LiLaPt2Al2 (P-3m1) was studied in PET-MAD-S 1.6 (machine-learned potential), where its volume per atom equals 18.8 Å3/atom.
RuN2 (Pnnm, orthorhombic) was studied in r2SCAN, where its volume per atom equals 9.0 Å3/atom.
Y4ZnPdAu2Al8 (Cm, monoclinic) (-1.5% uniaxial strain along [001]) was studied in PET-OMat-S (machine-learned potential), where its volume per atom equals 19.2 Å3/atom.
GeBi2S2Te2 (Imm2, orthorhombic) (at 4 GPa) was studied in vdW-DF-cx, where its volume per atom equals 27.6 Å3/atom.
Within PET-OMat-S (machine-learned potential), VTl2F4 (I4/mmm, tetragonal) is found to have a volume per atom of 18.2 Å3/atom.
Ni2CoAl4 (R-3m, rhombohedral) was studied in EAM (force field), where its volume per atom equals 16.7 Å3/atom.
Within LDA, 1T-TiS2 is found to have a volume per atom of 17.3 Å3/atom. As measured, it has a volume of 18.96 Å³/atom (diffraction).
Within PET-MAD-S 1.6+D3(BJ) (machine-learned potential), C10H6Cl2N2S2 (P-1, triclinic) (at 4 GPa) is found to have a volume per atom of 10.4 Å3/atom. Measurements on C10H6Cl2N2S2 (P-1) at ambient pressure find a volume of 12.72 Å³/atom (153 K, diffraction).
Within HSE06, Rb4HfSe4 (I-42m, tetragonal) is found to have a volume per atom of 50.9 Å3/atom.
AgAlTiSe4 (I-4, tetragonal) was studied in SevenNet-l3i5+D3(BJ) (machine-learned potential), where its volume per atom equals 25.1 Å3/atom.
Within PBEsol, CoAuSn (I4/mmm, tetragonal) is found to have a volume per atom of 16.7 Å3/atom.
Within MACE-MPA-0 (machine-learned potential), Au3TaTe4 (P-42m) (remark: doubtful: it relaxed to a cell whose proportions differ from the given one's by over 8%) is found to have a volume per atom of 31.2 Å3/atom.
Pt4In3Ga (I4/mmm, tetragonal) was studied in optPBE-vdW, where its volume per atom equals 17.9 Å3/atom.
Within MACE-MPA-0 (machine-learned potential), Zr2MnIr2CuAl2 (Fmm2, orthorhombic) is found to have a volume per atom of 15.5 Å3/atom.
Within non-SCC DFTB (tight binding), low quartz (SiO2) is found to have a volume per atom of 12.3 Å3/atom. When it is measured, the volume is 12.58 Å³/atom (298 K, diffraction).
ZnGa2SSe3 (P1, triclinic) was studied in PET-OMat-S+D3(BJ) (machine-learned potential), where its volume per atom equals 23.0 Å3/atom.
Ni5Al6 (Immm) was studied in r2SCAN, where its volume per atom equals 12.5 Å3/atom.
Zn4TeSSe2 (Cm, monoclinic) (-2.4% uniaxial strain along [010]) was studied in PET-OMat-S (machine-learned potential), where its volume per atom equals 23.9 Å3/atom.
Sn2Te3 (R-3m, rhombohedral) (+2.4% biaxial strain in the (0001) plane) was studied in LDA, where its volume per atom equals 30.6 Å3/atom.
Na4SrAs2 (R-3m) was studied in mBEEF, where its volume per atom equals 25.2 Å3/atom.
Ba2PtNi3 (R-3m) was studied in PET-OMat-S (machine-learned potential), where its volume per atom equals 19.4 Å3/atom.
BaPt3Cu2 (P6/mmm) was studied in HSE06, where its volume per atom equals 18.2 Å3/atom.
Within PBEsol, TaIr3Al2 (P4/mmm, tetragonal) (at 5 GPa) is found to have a volume per atom of 13.8 Å3/atom.
Within AM05, Sc2CuGa3 (P3m1) is found to have a volume per atom of 16.8 Å3/atom.
HfZrTa2NbC5 (Imm2, orthorhombic) was studied in r2SCAN, where its volume per atom equals 11.7 Å3/atom.
Within r2SCAN+rVV10, SnGeO3 (R-3, rhombohedral) (+1% uniaxial strain along [11-20]) is found to have a volume per atom of 14.6 Å3/atom.
Within HSE06, Cd4SSe2Te (P-4m2, tetragonal) (+1% uniaxial strain along [001]) is found to have a volume per atom of 29.6 Å3/atom.
Be2Si2BiAs3 (C2) was studied in TPSS, where its volume per atom equals 21.1 Å3/atom.
Within MACE-MPA-0 (machine-learned potential), NbFe3 (Pm-3m, cubic) is found to have a volume per atom of 12.6 Å3/atom.
Within MACE-MPA-0 (machine-learned potential), CoGaGe (Pnma, orthorhombic) (-2.25% biaxial strain in the (001) plane) is found to have a volume per atom of 14.4 Å3/atom.
La2CrAlO6 (P4/mmm, tetragonal) was studied in r2SCAN+rVV10 (remark: not the ground state), where its volume per atom equals 11.2 Å3/atom.
Within PBEsol, Hf4Ru3Zn (P4/mmm, tetragonal) is found to have a volume per atom of 16.7 Å3/atom.